compound & symmetry & case & method & remark & result & observed \\
\hline
tetragonal SnMg$_2$Se$_4$ & I$\bar{4}$2m, No. 121 & - & PET-MAD-S 1.6+D3(BJ) (machine-learned potential) & - & elastic constant C44 24.85 GPa; Poisson's ratio (Hill average) 0.292; longitudinal speed of sound in a polycrystal 3.474 km/s; transverse speed of sound in a polycrystal 1.884 km/s; elastic Debye temperature 206.2 K & - \\
vacancy-ordered double perovskite cesium hafnium bromide & - & fixed Cs$_2$PoBr$_6$ cell & DD-PBE0 & - & calculated band gap 5.9 eV & - \\
Pt9AuSn2 & P4/mmm & - & HSEsol & - & calculated band gap 0.0 eV & - \\
tetragonal zinc dibromide & I$\bar{4}$2d, No. 122 & - & DFT-r2SCAN & - & hole mass (harmonic mean over directions) 0.941 m_e & - \\
tetragonal AlGa$_4$P$_5$ & I$\bar{4}$m2, No. 119 & at 4.5 gigapascals & GFN1-xTB (tight binding) & - & volume 21 Å³/atom & - \\
C8H2Cl4O4 & C2/m & at 1.5 GPa & r2SCAN+D3(BJ) & doubtful & mean electron effective mass 2.16 m_e & - \\
M-niobium(V) oxide & - & +2% uniaxial strain parallel to [110] & DFT-HSE06 & - & mean electron effective mass 0.58 m_e & unstrained Nb2O5 (phase not stated): electron mass 3 m_e (density-of-states) \\
Mg3Rh4Ga & P4/mmm & - & DFT (LDA) & doubtful: it includes the strain energy of another functional's geometry & formation energy -0.5 eV/atom & - \\
Pb2TiSnO6 & P4/mmm & - & DFT-HSE06 & - & calculated band gap 3.1 eV & - \\
tetragonal InPd$_4$Mn$_3$ & I4/mmm, No. 139 & at 4 gigapascals & DFT-r2SCAN & not the ground state & volume 15 Å³/atom & - \\
orthorhombic PtNiNb & Pma2, No. 28 & fixed NbCuNi cell & SOGGA & - & density of states within about 0.4 eV of the Fermi level 1.063 states/eV per atom & - \\
tetragonal Fe$_2$TeS$_6$ & P4$_2$/mnm, No. 136 & - & DFT-PBEsol & - & volume 18 Å³/atom & - \\
rhombohedral VTi$_3$Te$_6$ & R$\bar{3}$, No. 148 & - & HISS & - & largest spin moment on one atom 2.772 μB & - \\
1T-platinum diselenide & P$\bar{3}$m1, No. 164 & (0001) in-plane biaxial strain of +2.25%, no out-of-plane cell relaxation & rev-vdW-DF2 & - & calculated band gap 0.0 eV & PtSe2 (1T, P-3m1): band gap 0.62 eV (film, bilayer, scanning tunneling spectroscopy) \\
trigonal Al$_3$B$_5$Sb$_5$As$_3$ & P3m1, No. 156 & - & PET-OMAD-S (machine-learned potential) & - & formation energy 0.3 eV/atom & - \\
rutile nickel(II) fluoride & - & - & WC & - & volume 11 Å³/atom & volume 11.11 Å³/atom (diffraction) \\
orthorhombic CdAu$_2$GeS$_4$ & Pmn2$_1$, No. 31 & fixed Ag$_2$CdGeS$_4$ cell & DFT-HSE06 & - & onset of strong absorption (10 per μm) 3.232 eV; reflectance at 589 nm 23.08 %; refractive index at 589 nm 2.849; refractive index at 193 nm 2.215; extinction coefficient at 193 nm 1.573 & - \\
hexagonal HgAuZr$_4$C$_2$ & P$\bar{6}$m2, No. 187 & - & MS-B86bl & - & density of states within about 0.2 eV of the Fermi level 0.593 states/eV per atom & - \\
monoclinic LaCN$_2$Cl & P2$_1$/m, No. 11 & (001) biaxial strain, ε = -3.6% & HSE06@PBE & - & calculated smallest direct gap 5.405 eV & - \\
tetragonal BiCuSb & I4mm, No. 107 & fixed CuInSb cell & rVV10 & - & density of states within about 0.2 eV of the Fermi level 0.600 states/eV per atom & - \\
L10 FeNi & P4/mmm, No. 123 & +6.75% [001]/[110] shear strain & DFT-PBEsol & - & density of states within about 0.2 eV of the Fermi level 0.650 states/eV per atom; mean Fermi velocity 4.443 10⁵ m/s; spin polarisation near the Fermi level -31.11 %; largest spin moment on one atom 2.526 μB; energy relative to the unstrained cell 21.74 meV/atom; shear stress 9.677 GPa & unstrained FeNi (alloy, Fm-3m): ordered moment 2.6 μB (for Fe, neutron diffuse scattering) \\
cubic NbCrSr$_2$O$_6$ & Fm$\bar{3}$m, No. 225 & magnetic moments reversed on every other (001) plane & r2SCAN+SOC & - & largest spin moment on one atom 2.719 μB; largest orbital moment on one atom, in size 0.026 μB; energy relative to the ferromagnetic start -37.09 meV per Cr atom & - \\
monoclinic WYAs$_3$ & P2$_1$/m, No. 11 & (001) biaxial strain, ε = -1% & MVS & - & calculated smallest direct gap 0.242 eV & - \\
scheelite-type cerium orthovanadate & - & - & DFT-HSE06 & - & largest spin moment on one atom 0.930 μB & - \\